Crystal, Symmetry, Case, Functional, V/N [Å³ per atom], observed
SnGe3C2, P3m1, at 2.5 GPa, DFT-HSE06, 16.5, -
half-Heusler YPdSb, -, -, TPSS, 23.6, -
rubidium sodium lithium sulfide (RbNaLi2S2), P4mm, -, PET-OMat-S (machine-learned potential), 22.4, -
TaN, P-62m, +0.8% biaxial strain in the (0001) plane, DFT-r2SCAN, 11.5, unstrained TaN (P-62m): volume 11.34 Å³/atom (diffraction)
delafossite PdCoO2, R-3m, uniaxially strained by +0.5% along [0001], PET-OMat-S (machine-learned potential), 10.5, -
MnP-type WP, Pnma, -, SCAN+rVV10, 14.3, volume 14.39 Å³/atom (diffraction)
indium tin antimonide (InSnSb), P63mc, -, DFT-HSE06, 29.8, -
CuBS2, I-42d, -, r²SCAN-L, 14.1, -
magnesium carbodiimide, R-3m, -2% (0001) biaxial strain, DFT (LDA), 10.3, -
Ni5SiAs, P4/mmm, -, optB86b-vdW, 11.8, -
gallium sesquitelluride, C2/m, -, r²SCAN+D3(BJ), 31.6, -
LaAg2Au2 intermetallic, Immm, -, DFT-HSE06, 22.0, -
iron diboride, P63/mmc, -, PET-MAD-S 1.6 (machine-learned potential), 7.6, FeB2 (P6/mmm): volume 8.12 Å³/atom (diffraction)
Fe2Pd3Zn, P4/mmm, -, DFT-HSE06, 14.5, -
Ag2HgGeS3Te, Cm, -, HSE12s, 25.3, -
IrAgCu3, Cm, -, DFT (LDA), 12.7, -
lanthanum platinum carbide (LaPtC2), Amm2, -, DFT-r2SCAN, 15.6, -
TiCu3 intermetallic, Pmmn, uniaxially strained by -1% along [010], PET-OMAD-S (machine-learned potential), 12.4, -
Sc3AsS2Se4, Cm, -, r²SCAN+D3(BJ), 22.7, -
Sn2Ge5C, R3m, -, DFT-r2SCAN, 22.3, -
niobium chromium carbide (Nb3CrC4), Pm-3m, +2% (001) biaxial strain, HISS, 11.0, -
SrAg2In intermetallic, F-43m, -, DFT (LDA), 21.9, -
Ti3S2Te4, P3m1, pressurized to 6 GPa, DFT (LDA), 20.2, -
Ga2AlN2P, P3m1, -1% (11-20) biaxial strain, PET-OMAD-S (machine-learned potential), 13.5, -
Li2MgZnAs2, P-4m2, -, rev-vdW-DF2, 18.6, -
InGa3P3Sb, P3m1, -0.8% (11-20) biaxial strain, DFT-r2SCAN, 23.5, -
HfRuNiZn, Pmmm, -, optPBE-vdW, 14.7, -
rubidium chloride (RbCl2), I4/mmm, -, B1WC, 36.1, -
yttrium platinum phosphide (YPtP2), I-4m2, -, SevenNet-0 (machine-learned potential), 19.0, -
InB3P2Sb2, C2, -, DFT (LDA), 17.1, -
cadmium zinc oxide (CdZnO2), I-42d, -, DFT-HSE06, 13.9, -
CdRu2Al3 intermetallic, P4/mmm, -, OFR2, 14.8, -